Cs2NaScI6 (Fm-3m): theory against experiment

Lattice constant a: measured: 11.917 Å (single crystal, 298 K, single-crystal X-ray diffraction) | calculated: PBEsol 11.85 Å
Band gap: measured: 3.1 eV (optical gap, powder, diffuse reflectance) | calculated: WC 2.22 eV; DD-r²SCANH with spin-orbit coupling 4.27 eV; an optimally tuned hybrid with spin-orbit coupling 4.73 eV; rSCAN 2.57 eV; GW (G0W0@PBE) 4.59 eV; LDA 2.13 eV; r²SCAN+rVV10 2.55 eV; HSE06 3.37 eV; PBEsol 2.21 eV; PBE 2.16 eV